Relaxed structures from a DFT study of Ir on Sr's site in SrBi2Ta2O9 (Cmc21)

They can include metastable forms and reference structures, such as a clean host or a free molecule. Learned potentials proposed many of the starting structures, and made any amorphous part.

A periodic cell (Bi36IrO162Sr17Ta36, charge +1), relaxed in r2SCAN:
252
Lattice="12.5713 8.3291 0 12.5713 -8.3291 0 0 0 -16.6749" pbc="T T T"
Bi 7.515 -1.214 -16.299
Bi 17.624 -1.213 -16.299
Bi 5.057 1.549 -16.307
Bi 20.083 1.549 -16.307
Bi 7.566 4.344 -16.301
Bi 17.575 4.344 -16.301
O 10.999 -5.553 -15.485
O 14.14 -5.554 -15.485
O 10.432 -2.741 -15.493
O 14.707 -2.742 -15.493
O 2.162 0.017 -15.459
O 22.977 0.017 -15.46
O 10.455 2.831 -15.506
O 14.684 2.831 -15.505
O 10.864 0.028 -15.4
O 14.276 0.028 -15.4
O 10.885 5.581 -15.41
O 14.253 5.581 -15.411
O 6.279 -2.683 -15.107
O 18.861 -2.684 -15.107
O 6.259 0.088 -15.093
O 18.88 0.088 -15.092
O 6.318 2.857 -15.099
O 18.821 2.856 -15.099
O 3.881 1.872 -14.183
O 21.258 1.873 -14.182
O 12.57 -1.643 -14.106
O 8.621 -1.019 -14.099
O 16.518 -1.021 -14.099
O 12.569 3.913 -14.071
O 8.625 4.549 -14.103
O 16.515 4.549 -14.104
O 12.57 -7.205 -13.964
Ta 10.506 -6.961 -14.015
Ta 14.633 -6.961 -14.015
Ta 10.469 -1.354 -13.978
Ta 14.671 -1.354 -13.978
Sr 12.57 1.406 -13.993
Ta 10.474 4.185 -14.014
Ta 14.665 4.186 -14.014
Sr 12.57 6.941 -14.006
Sr 12.57 -4.131 -13.935
Bi 7.533 -4.345 -13.533
Bi 17.607 -4.345 -13.534
Bi 5.015 -1.576 -13.511
Bi 20.124 -1.576 -13.511
Bi 7.538 1.214 -13.514
Bi 17.601 1.214 -13.513
O 10.47 -2.842 -12.724
O 14.669 -2.843 -12.724
O 2.165 -0.056 -12.714
O 22.975 -0.057 -12.715
O 10.461 2.701 -12.731
O 14.678 2.701 -12.731
O 10.862 -5.579 -12.642
O 14.278 -5.579 -12.642
O 10.886 -0.052 -12.614
O 14.254 -0.052 -12.614
O 10.872 5.51 -12.625
O 14.267 5.511 -12.625
O 6.291 -2.869 -12.317
O 18.849 -2.87 -12.317
O 6.263 -0.095 -12.322
O 18.878 -0.095 -12.321
O 6.29 2.674 -12.33
O 18.849 2.674 -12.329
O 8.613 -4.546 -11.324
O 16.526 -4.546 -11.324
O 12.57 -3.933 -11.285
O 3.941 -1.79 -11.309
O 21.198 -1.79 -11.309
O 8.626 0.996 -11.333
O 16.514 0.995 -11.333
O 12.57 1.63 -11.289
O 12.57 7.199 -11.323
Sr 12.57 -6.937 -11.211
Ta 10.461 -4.187 -11.228
Ta 14.679 -4.187 -11.229
Sr 12.57 -1.407 -11.178
Ta 10.469 1.387 -11.22
Ta 14.671 1.387 -11.22
Sr 12.57 4.151 -11.222
Ta 10.472 6.924 -11.225
Ta 14.667 6.924 -11.225
Bi 7.534 -1.219 -10.748
Bi 17.606 -1.219 -10.747
Bi 5.027 1.562 -10.736
Bi 20.113 1.562 -10.736
Bi 7.542 4.336 -10.746
Bi 17.599 4.337 -10.746
O 10.453 -2.703 -9.952
O 14.686 -2.704 -9.952
O 10.445 2.857 -9.953
O 14.695 2.857 -9.953
O 2.107 0.066 -9.944
O 23.033 0.067 -9.945
O 10.861 -5.51 -9.841
O 14.278 -5.511 -9.841
O 10.865 0.052 -9.836
O 14.275 0.052 -9.836
O 10.89 5.603 -9.838
O 14.25 5.602 -9.839
O 6.297 -2.69 -9.545
O 18.844 -2.69 -9.545
O 6.267 0.085 -9.544
O 18.874 0.084 -9.544
O 6.301 2.864 -9.542
O 18.84 2.864 -9.542
O 12.57 -7.173 -8.509
O 12.57 -1.634 -8.517
O 8.614 -1.01 -8.541
O 16.527 -1.011 -8.541
O 3.951 1.767 -8.54
O 21.189 1.767 -8.54
O 12.57 3.904 -8.521
Ta 14.663 4.179 -8.45
O 8.632 4.561 -8.543
O 16.508 4.561 -8.544
Ta 10.465 -6.935 -8.448
Sr 12.57 -4.159 -8.431
Ta 10.462 -1.382 -8.448
Ta 14.679 -1.382 -8.448
Ta 2.104 1.394 -8.448
Sr 12.57 1.381 -8.426
Ta 10.477 4.179 -8.45
Sr 12.57 6.963 -8.428
Bi 7.534 -4.339 -7.962
Bi 17.608 -4.339 -7.962
Bi 5.018 -1.57 -7.981
Bi 20.122 -1.57 -7.981
Bi 7.535 1.201 -7.967
Bi 17.605 1.201 -7.967
O 10.456 -2.854 -7.168
O 14.684 -2.854 -7.168
O 2.113 -0.085 -7.175
O 23.027 -0.086 -7.175
O 10.451 2.695 -7.174
O 14.69 2.695 -7.174
O 10.86 -5.61 -7.053
O 14.28 -5.61 -7.053
O 10.87 -0.058 -7.057
O 14.27 -0.058 -7.058
O 10.89 5.497 -7.056
O 14.25 5.497 -7.056
O 6.283 -2.871 -6.772
O 18.857 -2.871 -6.772
O 6.248 -0.089 -6.765
O 18.892 -0.089 -6.765
O 6.294 2.674 -6.763
O 18.846 2.673 -6.763
O 8.611 -4.542 -5.755
O 16.529 -4.542 -5.755
O 3.941 -1.802 -5.773
O 21.199 -1.802 -5.773
O 8.623 0.984 -5.765
O 16.517 0.983 -5.765
Sr 12.57 -6.946 -5.659
Ta 10.463 -4.192 -5.668
Ta 14.677 -4.192 -5.668
O 12.57 -3.936 -5.738
Sr 12.57 -1.409 -5.676
Ta 10.465 1.379 -5.678
Ta 14.675 1.379 -5.679
O 12.57 1.615 -5.734
Ta 10.475 6.915 -5.674
Ta 14.665 6.915 -5.674
O 12.57 7.192 -5.724
Sr 12.57 4.139 -5.636
Bi 7.512 -1.217 -5.189
Bi 17.628 -1.218 -5.189
Bi 5.03 1.56 -5.202
Bi 20.111 1.561 -5.201
Bi 7.572 4.351 -5.201
Bi 17.567 4.351 -5.202
O 10.478 -2.709 -4.389
O 14.662 -2.709 -4.389
O 2.145 0.083 -4.41
O 22.993 0.084 -4.411
O 10.448 2.843 -4.4
O 14.692 2.842 -4.399
O 10.863 -5.489 -4.259
O 14.277 -5.49 -4.258
O 10.877 0.037 -4.27
O 14.264 0.036 -4.27
O 10.873 5.603 -4.275
O 14.266 5.603 -4.276
O 6.284 -2.713 -3.984
O 18.855 -2.713 -3.983
O 6.258 0.096 -3.993
O 18.882 0.097 -3.994
O 6.312 2.861 -3.997
O 18.828 2.861 -3.997
O 12.569 -7.198 -3.05
O 8.613 -1.031 -2.994
O 16.527 -1.032 -2.993
O 12.57 3.891 -2.983
O 8.63 4.55 -2.988
O 16.51 4.55 -2.989
Sr 12.57 -4.147 -2.935
O 12.57 -1.655 -2.91
Ta 10.462 -1.36 -2.92
Ta 14.678 -1.36 -2.92
Ta 2.076 1.352 -2.898
Sr 12.57 1.389 -2.862
Ta 23.064 1.352 -2.898
O 3.897 1.827 -2.946
O 21.242 1.828 -2.948
Ta 10.48 4.175 -2.879
Ta 14.66 4.175 -2.88
Sr 12.57 6.941 -2.852
Bi 7.459 -4.32 -2.483
Bi 17.682 -4.32 -2.483
Bi 4.97 -1.572 -2.367
Bi 20.171 -1.573 -2.365
Bi 7.534 1.201 -2.41
Bi 17.607 1.2 -2.41
O 2.156 -0.147 -1.673
O 22.982 -0.147 -1.673
O 10.401 -2.912 -1.631
O 14.739 -2.912 -1.631
O 10.457 2.67 -1.624
O 14.683 2.67 -1.623
O 10.85 -0.092 -1.484
O 14.29 -0.092 -1.484
O 10.9 5.466 -1.497
O 14.24 5.466 -1.497
O 10.961 -5.668 -1.409
O 14.178 -5.669 -1.409
O 6.27 -2.867 -1.207
O 18.869 -2.868 -1.207
O 6.256 -0.095 -1.201
O 18.885 -0.096 -1.201
O 6.317 2.686 -1.227
O 18.823 2.685 -1.227
O 12.57 -3.925 -0.203
O 3.91 -1.802 -0.249
O 21.229 -1.803 -0.249
O 8.611 0.995 -0.202
O 16.529 0.994 -0.203
O 12.57 1.593 -0.184
O 12.569 7.179 -0.188
Ir 12.57 -5.879 -0.11
O 8.526 -4.525 -0.111
O 16.614 -4.525 -0.111
Ta 10.306 -4.111 -0.126
Ta 14.834 -4.111 -0.126
Sr 12.57 -1.358 -0.081
Ta 10.456 1.369 -0.109
Ta 14.684 1.368 -0.109
Sr 12.569 4.133 -0.085
Ta 10.519 6.961 -0.113
Ta 14.621 6.96 -0.114

A periodic cell (Bi36IrO162Sr17Ta36, charge +3), relaxed in r2SCAN:
252
Lattice="12.5713 8.3291 0 12.5713 -8.3291 0 0 0 -16.6749" pbc="T T T"
Bi 7.545 -1.196 -16.293
Bi 17.606 -1.195 -16.296
Bi 5.005 1.557 -16.29
Bi 20.142 1.554 -16.297
Bi 7.498 4.305 -16.31
Bi 17.652 4.304 -16.311
O 10.403 -2.7 -15.545
O 14.746 -2.7 -15.544
O 10.498 2.868 -15.506
O 14.648 2.867 -15.505
O 2.297 0.048 -15.429
O 22.854 0.05 -15.43
O 10.858 0.058 -15.378
O 14.288 0.057 -15.378
O 10.973 5.666 -15.436
O 14.177 5.666 -15.436
O 10.88 -5.454 -15.32
O 14.268 -5.455 -15.321
O 6.308 -2.669 -15.122
O 18.841 -2.668 -15.122
O 6.273 0.097 -15.088
O 18.878 0.096 -15.089
O 6.276 2.896 -15.118
O 18.875 2.894 -15.12
O 8.663 4.599 -14.166
O 16.487 4.597 -14.168
O 12.574 -1.657 -14.112
O 8.629 -1.001 -14.07
O 16.52 -1 -14.073
O 3.945 1.839 -14.084
O 21.205 1.838 -14.077
O 12.574 3.945 -14.068
O 12.576 -7.168 -13.973
Ta 10.496 -6.917 -14.019
Ta 14.652 -6.917 -14.019
Ta 10.473 -1.374 -13.989
Ta 14.676 -1.373 -13.99
Sr 12.575 1.405 -13.994
Ta 10.494 4.186 -14
Ta 14.656 4.186 -14
Sr 12.575 -4.183 -13.905
Sr 12.575 7.006 -13.915
Bi 7.584 -4.363 -13.504
Bi 17.567 -4.361 -13.504
Bi 5.042 -1.561 -13.538
Bi 20.109 -1.561 -13.54
Bi 7.552 1.206 -13.516
Bi 17.599 1.206 -13.518
O 10.468 -2.856 -12.727
O 14.681 -2.854 -12.727
O 2.123 -0.043 -12.677
O 23.03 -0.044 -12.678
O 10.442 2.73 -12.73
O 14.707 2.731 -12.729
O 10.856 -5.599 -12.566
O 14.297 -5.599 -12.567
O 10.896 -0.053 -12.615
O 14.253 -0.052 -12.615
O 10.873 5.527 -12.626
O 14.277 5.528 -12.627
O 6.299 -2.863 -12.32
O 18.853 -2.863 -12.321
O 6.281 -0.089 -12.315
O 18.868 -0.09 -12.316
O 6.305 2.686 -12.325
O 18.844 2.687 -12.325
O 8.607 -4.533 -11.294
O 16.544 -4.531 -11.293
O 3.961 -1.776 -11.302
O 21.19 -1.775 -11.301
O 8.642 0.995 -11.342
O 16.508 0.994 -11.342
O 12.575 1.658 -11.314
O 12.576 7.184 -11.264
Sr 12.575 -6.941 -11.197
Ta 10.461 -4.185 -11.213
Ta 14.69 -4.185 -11.213
O 12.575 -3.931 -11.248
Ta 2.119 -1.386 -11.222
Sr 12.575 -1.416 -11.193
Ta 23.031 -1.386 -11.221
Ta 10.483 1.381 -11.232
Ta 14.667 1.381 -11.232
Sr 12.575 4.186 -11.198
Bi 7.542 -1.237 -10.776
Bi 17.609 -1.237 -10.776
Bi 7.553 4.35 -10.769
Bi 17.599 4.35 -10.768
Bi 5.055 1.554 -10.748
Bi 20.096 1.554 -10.75
O 10.455 -2.682 -9.945
O 14.695 -2.682 -9.944
O 2.12 0.051 -9.886
O 23.031 0.052 -9.886
O 10.445 2.846 -9.938
O 14.705 2.845 -9.937
O 10.85 -5.491 -9.794
O 14.3 -5.491 -9.794
O 10.883 0.068 -9.831
O 14.267 0.068 -9.832
O 10.874 5.592 -9.839
O 14.277 5.592 -9.839
O 6.308 -2.699 -9.552
O 18.843 -2.699 -9.553
O 6.298 0.079 -9.55
O 18.852 0.079 -9.55
O 6.331 2.854 -9.547
O 18.821 2.854 -9.547
O 12.576 -7.157 -8.478
O 12.575 -1.615 -8.513
Ta 10.481 -1.348 -8.46
Ta 14.668 -1.348 -8.46
O 8.628 -0.992 -8.516
O 16.521 -0.992 -8.516
O 3.973 1.759 -8.508
O 21.178 1.758 -8.507
O 12.575 3.925 -8.511
Ta 10.474 4.169 -8.46
Ta 14.677 4.169 -8.46
O 8.633 4.577 -8.516
O 16.517 4.575 -8.517
Sr 12.576 6.971 -8.472
Ta 10.455 -6.918 -8.44
Ta 14.696 -6.918 -8.44
Sr 12.575 -4.152 -8.432
Sr 12.575 1.407 -8.397
Bi 7.525 -4.328 -8.006
Bi 17.626 -4.329 -8.007
Bi 5.041 -1.573 -7.991
Bi 20.111 -1.574 -7.992
Bi 7.589 1.193 -8.013
Bi 17.562 1.193 -8.013
O 10.495 -2.851 -7.172
O 14.654 -2.85 -7.171
O 2.093 -0.03 -7.094
O 23.061 -0.03 -7.095
O 10.475 2.728 -7.135
O 14.675 2.729 -7.134
O 10.905 5.532 -7.066
O 14.246 5.532 -7.066
O 10.865 -5.606 -7.016
O 14.286 -5.605 -7.016
O 10.874 -0.042 -7.045
O 14.276 -0.041 -7.045
O 6.308 -2.862 -6.784
O 18.844 -2.862 -6.784
O 6.282 -0.048 -6.76
O 18.869 -0.048 -6.76
O 6.345 2.699 -6.785
O 18.807 2.699 -6.785
O 8.61 -4.517 -5.791
O 16.541 -4.514 -5.792
O 3.966 -1.773 -5.785
O 21.185 -1.771 -5.787
O 8.627 1.003 -5.755
O 16.523 1.003 -5.754
Sr 12.576 -6.941 -5.747
Ta 10.441 -4.137 -5.71
Ta 14.711 -4.137 -5.71
O 12.574 1.619 -5.701
Ta 10.46 6.883 -5.713
Ta 14.691 6.883 -5.713
O 12.575 -4.006 -5.642
Sr 12.575 -1.398 -5.633
Ta 10.473 1.373 -5.638
Ta 14.678 1.373 -5.638
Sr 12.575 4.124 -5.65
O 12.577 7.214 -5.629
Bi 5.156 1.521 -5.316
Bi 19.994 1.521 -5.317
Bi 7.605 -1.219 -5.192
Bi 17.545 -1.221 -5.193
Bi 7.531 4.331 -5.201
Bi 17.618 4.332 -5.2
O 10.473 -2.69 -4.414
O 14.676 -2.691 -4.412
O 2.223 0.027 -4.312
O 10.863 0.04 -4.258
O 14.288 0.039 -4.258
O 22.929 0.029 -4.313
O 10.462 2.847 -4.343
O 14.685 2.844 -4.341
O 10.841 5.581 -4.296
O 14.311 5.579 -4.296
O 10.752 -5.49 -4.178
O 14.4 -5.491 -4.178
O 6.339 -2.703 -4.01
O 18.812 -2.701 -4.01
O 6.304 0.066 -4.007
O 18.845 0.067 -4.007
O 6.322 2.832 -4.001
O 18.826 2.828 -3.998
O 12.576 -7.206 -3.042
O 8.62 -1.051 -3.001
O 16.531 -1.054 -3.002
Ta 2.279 1.398 -3.004
Ta 22.872 1.398 -3.004
Sr 12.576 6.846 -3.01
Sr 12.576 -4.122 -2.916
O 12.576 -1.618 -2.941
Ta 10.47 -1.406 -2.871
Ta 14.682 -1.406 -2.871
Sr 12.576 1.395 -2.862
O 12.575 3.975 -2.933
Ta 10.462 4.192 -2.867
Ta 14.689 4.191 -2.866
O 8.622 4.564 -2.945
O 16.529 4.557 -2.947
O 4.056 1.659 -2.744
O 21.096 1.658 -2.744
Bi 20.028 -1.55 -2.477
Bi 5.125 -1.548 -2.478
Bi 7.547 -4.337 -2.401
Bi 17.606 -4.338 -2.4
Bi 7.548 1.24 -2.399
Bi 17.608 1.242 -2.407
O 10.491 -2.978 -1.688
O 14.66 -2.977 -1.687
O 1.793 0.005 -1.552
O 23.36 0.005 -1.552
O 10.483 2.732 -1.579
O 14.666 2.732 -1.576
O 10.827 -0.083 -1.474
O 14.326 -0.081 -1.474
O 10.918 5.595 -1.485
O 14.233 5.594 -1.485
O 11.179 -5.877 -1.378
O 13.972 -5.877 -1.378
O 6.352 -2.858 -1.218
O 18.8 -2.856 -1.218
O 6.297 -0.087 -1.219
O 18.856 -0.083 -1.219
O 6.322 2.71 -1.188
O 18.831 2.708 -1.189
Ir 12.576 -7.297 -1.101
O 8.75 -4.684 -0.354
O 16.401 -4.684 -0.35
O 12.575 -3.856 -0.181
O 3.985 -1.666 -0.246
O 21.167 -1.663 -0.248
O 8.613 1.053 -0.193
O 16.539 1.054 -0.181
O 12.573 1.58 -0.192
Ta 10.558 -4.19 -0.054
Ta 14.593 -4.19 -0.053
Ta 2.191 -1.383 -0.057
Ta 22.96 -1.383 -0.057
Sr 12.575 -1.344 -0.073
Ta 10.465 1.376 -0.096
Ta 14.689 1.376 -0.096
Sr 12.576 4.099 -0.118
O 12.576 7.759 -0.031

A periodic cell (Bi36IrO162Sr17Ta36, charge -1), relaxed in r2SCAN:
252
Lattice="12.5713 8.3291 0 12.5713 -8.3291 0 0 0 -16.6749" pbc="T T T"
Ta 22.951 -1.325 -16.566
Bi 7.549 -1.215 -16.297
Bi 17.589 -1.215 -16.308
Bi 20.1 1.55 -16.291
Bi 5.054 1.561 -16.309
Bi 7.517 4.323 -16.34
Bi 17.614 4.329 -16.305
Ir 11.804 -7.502 -16.215
O 10.89 -5.725 -15.573
O 14.705 -2.671 -15.545
O 14.685 2.851 -15.5
O 10.463 -2.874 -15.357
O 2.34 0.02 -15.442
O 10.871 -0.035 -15.443
O 14.267 0.055 -15.386
O 10.474 2.771 -15.401
O 10.93 5.547 -15.416
O 14.276 5.599 -15.395
O 14.412 -5.45 -15.323
O 6.299 -2.678 -15.116
O 18.849 -2.68 -15.144
O 6.284 0.094 -15.104
O 18.861 0.086 -15.092
O 6.313 2.872 -15.112
O 18.836 2.865 -15.098
O 22.156 -0.437 -14.959
O 12.583 -7.225 -14.315
O 12.57 -1.659 -14.07
O 8.63 -1.019 -14.122
O 16.521 -1.009 -14.087
Ta 22.952 1.246 -14.075
O 21.177 1.884 -14.086
O 16.533 4.542 -14.1
O 8.643 4.593 -14.127
Sr 12.543 -4.225 -14.048
Ta 10.484 -1.398 -13.995
Ta 14.671 -1.401 -14.022
Ta 2.168 1.4 -14.034
Sr 12.569 1.392 -13.996
O 4.004 1.745 -13.986
O 12.578 3.928 -14.034
Ta 10.474 4.172 -13.977
Ta 14.687 4.17 -14.007
Sr 12.635 6.902 -13.93
Bi 20.126 -1.552 -13.58
Bi 7.555 -4.345 -13.523
Bi 17.599 -4.339 -13.493
Bi 5.036 -1.567 -13.518
Bi 7.554 1.205 -13.512
Bi 17.584 1.212 -13.504
O 14.682 -2.891 -12.757
O 10.867 -5.601 -12.709
O 2.019 -0.066 -12.711
O 14.697 2.689 -12.731
O 14.204 -5.661 -12.619
O 10.457 -2.786 -12.622
O 14.262 -0.071 -12.613
O 10.875 -0.017 -12.648
O 23.199 0.032 -12.56
O 10.433 2.763 -12.639
O 10.882 5.544 -12.622
O 14.301 5.492 -12.6
O 6.292 -2.863 -12.309
O 18.821 -2.885 -12.301
O 6.28 -0.093 -12.326
O 18.872 -0.06 -12.306
O 6.324 2.686 -12.317
O 18.829 2.698 -12.318
O 16.495 -4.595 -11.374
O 8.621 -4.568 -11.346
Ta 10.478 -4.244 -11.269
O 12.57 -3.957 -11.307
O 3.963 -1.741 -11.331
O 21.21 -1.732 -11.336
O 8.628 0.986 -11.326
O 16.511 0.999 -11.318
O 12.564 1.635 -11.303
Sr 12.559 -6.991 -11.211
Ta 14.642 -4.205 -11.249
Ta 2.109 -1.397 -11.21
Sr 12.561 -1.431 -11.227
Ta 10.476 1.366 -11.206
Ta 14.66 1.361 -11.229
Sr 12.589 4.154 -11.192
Ta 10.48 6.915 -11.19
O 12.595 7.129 -11.215
Bi 17.612 -1.217 -10.751
Bi 20.095 1.55 -10.759
Bi 7.528 4.341 -10.759
Bi 7.544 -1.227 -10.73
Bi 5.04 1.552 -10.745
Bi 17.606 4.338 -10.742
O 14.671 -2.723 -9.968
O 10.872 -5.591 -9.885
O 10.485 -2.813 -9.863
O 10.887 -0.01 -9.871
O 2.134 0.075 -9.938
O 10.462 2.771 -9.854
O 14.669 2.836 -9.939
O 10.869 5.537 -9.851
O 14.265 -5.517 -9.838
O 14.246 0.039 -9.839
O 23.035 -0.039 -9.793
O 14.311 5.597 -9.816
O 6.301 2.876 -9.558
O 6.295 -2.691 -9.534
O 18.853 -2.677 -9.544
O 6.276 0.089 -9.542
O 18.869 0.09 -9.538
O 18.837 2.86 -9.548
O 8.625 -1.021 -8.564
O 16.514 -1.009 -8.556
O 12.578 -7.198 -8.493
Sr 12.565 -4.157 -8.457
O 12.573 -1.639 -8.495
Ta 10.474 -1.393 -8.45
Ta 14.666 -1.383 -8.453
O 3.955 1.775 -8.545
O 21.195 1.77 -8.523
O 12.571 3.926 -8.489
O 8.62 4.549 -8.52
O 16.531 4.525 -8.508
Ta 10.469 -6.93 -8.422
Ta 14.678 -6.93 -8.441
Sr 12.561 1.396 -8.419
Ta 10.465 4.181 -8.416
Ta 14.677 4.172 -8.429
Sr 12.58 6.935 -8.42
Bi 7.543 -4.366 -7.955
Bi 17.6 -4.355 -7.953
Bi 20.116 -1.576 -7.958
Bi 17.598 1.2 -7.954
Bi 5.025 -1.586 -7.946
Bi 7.536 1.201 -7.944
O 14.683 -2.86 -7.183
O 2.125 -0.082 -7.165
O 14.681 2.691 -7.16
O 14.272 -5.596 -7.062
O 10.893 -5.533 -7.107
O 10.461 -2.778 -7.067
O 14.281 -0.055 -7.055
O 10.856 -0.012 -7.09
O 10.451 2.761 -7.078
O 10.866 5.552 -7.064
O 23.032 0.043 -6.995
O 14.272 5.49 -7.037
O 6.295 -2.893 -6.753
O 18.847 -2.879 -6.771
O 6.28 -0.12 -6.762
O 18.863 -0.108 -6.761
O 6.296 2.672 -6.763
O 18.844 2.667 -6.755
O 8.626 -4.557 -5.777
O 16.532 -4.547 -5.771
Sr 12.596 -6.951 -5.67
Ta 10.473 -4.183 -5.661
Ta 14.679 -4.181 -5.665
O 12.575 -3.921 -5.703
O 3.948 -1.801 -5.747
O 21.204 -1.776 -5.748
Sr 12.568 -1.394 -5.672
O 8.616 0.998 -5.742
O 16.514 1.015 -5.75
Ta 14.666 1.379 -5.652
O 12.566 1.629 -5.732
O 12.575 7.186 -5.721
Ta 2.1 -1.391 -5.64
Ta 10.467 1.389 -5.633
Sr 12.562 4.157 -5.635
Ta 10.477 6.935 -5.615
Bi 7.549 -1.212 -5.18
Bi 17.586 -1.225 -5.188
Bi 20.114 1.543 -5.163
Bi 7.529 4.332 -5.175
Bi 17.612 4.331 -5.176
Bi 4.995 1.568 -5.136
O 10.863 -5.603 -4.359
O 14.695 -2.684 -4.403
O 2.143 0.083 -4.394
O 14.661 2.864 -4.368
O 14.305 -5.497 -4.288
O 10.454 -2.802 -4.266
O 10.887 -0.008 -4.312
O 14.251 0.056 -4.273
O 10.469 2.781 -4.279
O 10.902 5.545 -4.286
O 23.03 -0.084 -4.154
O 14.244 5.62 -4.247
O 6.31 -2.694 -3.983
O 18.814 -2.698 -4.011
O 6.269 0.081 -3.978
O 18.838 0.104 -4.001
O 6.301 2.851 -3.97
O 18.863 2.863 -3.97
O 12.601 -7.16 -3.043
O 8.628 -0.986 -2.991
O 16.52 -0.988 -2.986
O 21.22 1.699 -2.965
O 3.937 1.77 -2.997
O 8.623 4.57 -2.979
O 16.5 4.577 -2.953
Ta 10.523 -6.88 -2.854
Sr 12.614 -4.149 -2.905
O 12.57 -1.634 -2.938
Ta 10.479 -1.363 -2.877
Ta 14.672 -1.377 -2.884
Sr 12.564 1.424 -2.881
O 12.563 3.935 -2.901
Ta 14.651 4.207 -2.86
Ta 14.633 -6.929 -2.835
Ta 10.48 4.245 -2.812
Sr 12.551 6.995 -2.806
Bi 7.566 -4.359 -2.382
Bi 17.551 -4.349 -2.392
Bi 5.041 -1.577 -2.42
Bi 20.112 -1.572 -2.421
Bi 7.539 1.21 -2.41
Bi 17.594 1.205 -2.405
O 10.821 -5.368 -1.69
O 14.686 -2.836 -1.616
O 2.16 -0.118 -1.631
O 14.683 2.721 -1.591
O 14.296 -5.561 -1.53
O 10.451 -2.696 -1.45
O 10.884 0.033 -1.546
O 14.268 -0.032 -1.504
O 10.458 2.798 -1.494
O 14.211 5.53 -1.461
O 10.859 5.618 -1.481
O 23.21 0.226 -1.263
O 6.319 -2.88 -1.219
O 18.821 -2.875 -1.229
O 6.262 -0.077 -1.198
O 18.859 -0.094 -1.208
O 6.295 2.689 -1.201
O 18.847 2.681 -1.201
O 21.171 -1.742 -0.372
O 16.522 -4.541 -0.255
O 8.637 -4.558 -0.198
O 3.971 -1.808 -0.225
O 8.623 1.009 -0.203
O 16.519 1.006 -0.196
O 12.572 1.631 -0.152
Ta 10.497 -4.184 -0.141
Ta 14.645 -4.22 -0.11
O 12.585 -3.9 -0.138
Ta 2.157 -1.367 -0.088
Sr 12.587 -1.399 -0.11
Ta 10.472 1.371 -0.097
Ta 14.67 1.375 -0.106
Sr 12.566 4.151 -0.085
O 12.567 7.319 -0.024
